At the GGA-PBE level, trigonal Ti<sub>2</sub>V<sub>3</sub>MoN<sub>6</sub> (space group P3m1) (at p = 15 GPa) shows an electronic DOS in a window of about ±0.4 eV centered on the Fermi energy of 0.645 states/eV per atom.

At the DFT-LDA level, monoclinic ScTi<sub>4</sub>TaGa<sub>8</sub> (space group C2/m) shows an electronic DOS in a window of about ±0.4 eV centered on the Fermi energy of 0.685 states/eV per atom.

According to GGA-PBEsol, cubic CoSe<sub>2</sub> (space group Pa-3) (in the CoTe<sub>2</sub> lattice) (remark: doubtful) has an electronic DOS in a window of about ±0.4 eV centered on the Fermi energy of 0.590 states/eV per atom.

At the LAK level, orthorhombic W<sub>2</sub>MoReTe<sub>8</sub> (space group Pmm2) shows an electronic DOS in a window of about ±0.4 eV centered on the Fermi energy of 0.207 states/eV per atom.

At the GGA-PBEsol level, orthorhombic TaVO<sub>5</sub> (space group Cmmm) shows an electronic DOS in a window of about ±0.4 eV centered on the Fermi energy of 0.149 states/eV per atom.

According to rev-vdW-DF2, Ti5NbN6 (space group P-3m1) (+0.75% uniaxial strain along [1-100]) has an electronic DOS in a window of about ±0.4 eV centered on the Fermi energy of 0.446 states/eV per atom.

At the GGA-PBE level, NbTiO4 (space group Pc) (remark: doubtful) shows an electronic DOS in a window of about ±0.4 eV centered on the Fermi energy of 0.464 states/eV per atom and a spin polarization ratio near the Fermi energy of 56.87 %.

At the rSCAN level, monoclinic TiV<sub>3</sub>O<sub>8</sub> (space group Cm) (biaxial ε<sub>∥</sub> = -3.6%, (001) plane) shows an electronic DOS in a window of about ±0.4 eV centered on the Fermi energy of 0.255 states/eV per atom, a spin polarization ratio near the Fermi energy of 99.68 % and a largest on-site spin moment of 1.232 μB.

According to GGA-PBEsol, cubic Cu<sub>12</sub>As<sub>4</sub>S<sub>13</sub> (space group I-43m) (biaxial ε<sub>∥</sub> = +1%, (001) plane) has an electronic DOS in a window of about ±0.4 eV centered on the Fermi energy of 0.340 states/eV per atom, a strain energy of 0.652 meV per atom and a direction-averaged in-plane stress σ<sub>ip</sub> (positive for tension) of 0.737 GPa.

According to SCAN, WMo3C4 (space group P63/mmc) has an electronic DOS in a window of about ±0.4 eV centered on the Fermi energy of 0.324 states/eV per atom.

According to GGA-PBEsol, hexagonal LuLaRu<sub>6</sub>Si<sub>4</sub> (space group P6/mmm) (biaxial ε<sub>∥</sub> = -1%, (0001) plane) has an electronic DOS in a window of about ±0.4 eV centered on the Fermi energy of 0.823 states/eV per atom and a direction-averaged in-plane stress σ<sub>ip</sub> (positive for tension) of -3.203 GPa.

According to r²SCAN+rVV10, monoclinic W<sub>3</sub>MoS<sub>4</sub>Te<sub>4</sub> (space group Pm) has an electronic DOS in a window of about ±0.4 eV centered on the Fermi energy of 0.277 states/eV per atom.

At the GFN1-xTB (tight binding) level, Pt2SSe3 (space group P21/m) (-1.5% uniaxial strain along [001], other dimensions held) (remark: doubtful: it relaxed to a cell whose proportions differ from the given one's by over 8%) shows an electronic DOS in a window of about ±0.4 eV centered on the Fermi energy of 0.143 states/eV per atom, a strain energy of 1.378 meV per atom and a stress along the uniaxial loading direction (positive for tension) of -1.581 GPa.

At the LAK level, orthorhombic Zr<sub>3</sub>NbO<sub>8</sub> (space group Pmmm) (remark: doubtful) shows an electronic DOS in a window of about ±0.4 eV centered on the Fermi energy of 0.331 states/eV per atom.

According to MS2, trigonal Ag<sub>2</sub>ZnGeH<sub>8</sub> (space group P3m1) has an electronic DOS in a window of about ±0.4 eV centered on the Fermi energy of 0.111 states/eV per atom.

At the PW91 level, PbSi2Ge3 (space group I-4m2) (I-4m2 order) shows an electronic DOS in a window of about ±0.4 eV centered on the Fermi energy of 0.130 states/eV per atom.

According to GGA-PBE, rhombohedral HfTi<sub>4</sub>Cr<sub>2</sub>N<sub>7</sub> (space group R3m) has an electronic DOS in a window of about ±0.4 eV centered on the Fermi energy of 0.440 states/eV per atom and a spin polarization ratio near the Fermi energy of 8.34 %.

According to GGA-PBE, monoclinic V<sub>3</sub>Se<sub>4</sub> (space group C2/m) (spin-unpolarized) has an electronic DOS in a window of about ±0.4 eV centered on the Fermi energy of 0.839 states/eV per atom.

At the GGA-PBEsol level, monoclinic NbMoPt<sub>4</sub>Si<sub>6</sub> (space group Pm) (-0.5% [010] uniaxial strain) shows an electronic DOS in a window of about ±0.4 eV centered on the Fermi energy of 0.222 states/eV per atom, a strain energy of 0.226 meV per atom and a stress along the uniaxial loading direction (positive for tension) of -0.966 GPa.

According to GGA-PBE, InSb-IV (space group Cmcm) (+1.6% [001] uniaxial strain) has an electronic DOS in a window of about ±0.4 eV centered on the Fermi energy of 0.371 states/eV per atom.

At the WC level, hexagonal VMnFe<sub>4</sub> (space group P-6m2) (biaxial ε<sub>∥</sub> = +1.5%, (0001) plane) (remark: doubtful: the average over energy may be far from the value at the Fermi level itself, and can even change the other way) shows an electronic DOS in a window of about ±0.4 eV centered on the Fermi energy of 1.234 states/eV per atom and a spin polarization ratio near the Fermi energy of -3.62 %.

According to GGA-PBEsol, orthorhombic AgAu<sub>2</sub> (space group Cmmm) has an electronic DOS in a window of about ±0.4 eV centered on the Fermi energy of 0.266 states/eV per atom.

At the r²SCAN+D3(BJ) level, monoclinic MoS<sub>2</sub> (space group P2<sub>1</sub>/m) shows an electronic DOS in a window of about ±0.4 eV centered on the Fermi energy of 0.290 states/eV per atom.

At the r²SCAN+D3(BJ) level, trigonal SnReS<sub>2</sub>Se<sub>2</sub> (space group P3m1) (-3% biaxial (0001) strain at constant perpendicular cell length) shows an electronic DOS in a window of about ±0.4 eV centered on the Fermi energy of 0.471 states/eV per atom, a strain energy of 28.78 meV per atom and a direction-averaged in-plane stress σ<sub>ip</sub> (positive for tension) of -7.279 GPa.

At the GGA-PBEsol level, β-Fe<sub>2</sub>PO<sub>5</sub> shows an electronic DOS in a window of about ±0.4 eV centered on the Fermi energy of 0.526 states/eV per atom and a largest on-site spin moment of 3.545 μB. Experimentally, Fe2PO5 (Pnma) has an ordered moment of 4.22 μB (for Fe, the larger of two iron sites, at 12.1 K).

At the GFN1-xTB (tight binding) level, trigonal Si<sub>2</sub>CGe (space group P3m1) (biaxial ε<sub>∥</sub> = -3%, (0001) plane) shows an electronic DOS in a window of about ±0.4 eV centered on the Fermi energy of 0.154 states/eV per atom, a strain energy of 21.36 meV per atom and a direction-averaged in-plane stress σ<sub>ip</sub> (positive for tension) of -6.649 GPa.

At the GGA-PBEsol level, tetragonal BaPbRu<sub>2</sub>O<sub>6</sub> (space group I-42m) shows an electronic DOS in a window of about ±0.4 eV centered on the Fermi energy of 0.587 states/eV per atom, a spin polarization ratio near the Fermi energy of -8.44 % and a largest on-site spin moment of 1.085 μB.

At the GGA-PBE level, K3W4O12 (space group Im-3m) shows an electronic DOS in a window of about ±0.4 eV centered on the Fermi energy of 0.174 states/eV per atom.

According to PBEsol+D3(BJ), β-Cu<sub>2</sub>P<sub>2</sub>O<sub>7</sub> has an electronic DOS in a window of about ±0.4 eV centered on the Fermi energy of 0.204 states/eV per atom, a spin polarization ratio near the Fermi energy of -8.89 % and a largest on-site spin moment of 0.575 μB.

According to PBE+D3(BJ), body-centered cubic Li (initial structure: I-43d) has an electronic DOS in a window of about ±0.4 eV centered on the Fermi energy of 0.477 states/eV per atom.

At the GGA-PBEsol level, monoclinic Ti<sub>4</sub>FeS<sub>8</sub> (space group C2/m) (at p = 10 GPa) shows an electronic DOS in a window of about ±0.4 eV centered on the Fermi energy of 0.416 states/eV per atom.

According to DFT-LDA, trigonal CoAl<sub>2</sub> (space group P-3m1) (AFM, alternating (10-11) planes) has an electronic DOS in a window of about ±0.4 eV centered on the Fermi energy of 0.662 states/eV per atom, a largest on-site spin moment of 0.000 μB and an energy difference ΔE relative to the calculation started from ferromagnetic (FM) order of 1.51 meV per Co atom.